Crystal, Symmetry, Method, Volume per atom [A^3/atom], observed
ScCu4ZnGa2, R-3m, r2SCAN, 14.1, -
CaY₅Se₆, C2/m, r2SCAN, 24.1, -
CoMnTeO₆, P4₂nm, r²SCAN+U, 10.4, -
W2RhIr, Pmm2, r2SCAN, 14.8, -
SrAgPb₂Cl₈, P2/m, r²SCAN+rVV10, 29.6, -
Ag2Zn3, R-3m, r2SCAN, 15.5, -
B₆O, R3̄m, r2SCAN, 7.3, volume = 7.37 Å³/atom (diffraction)
Sr₄Zr₃O₁₀, Pbca, r2SCAN, 14.5, -